Computed values

ordered K₀.₆Na₀.₄Cl (Immm), -0.5% strain applied along the [010] axis by PET-MAD-S 1.6 (machine-learned potential) => strain energy Es 0.097 meV atom⁻¹, σ (uniaxial, tension positive) -0.236 GPa
La₂ZnTiO₆ (R3̄) by r²SCAN0 => calculated smallest valence-to-conduction band gap at the same k-point 5.857 eV [expt.: La2ZnTiO6 (P21/c): band gap = 3.9 eV (powder, diffuse reflectance)]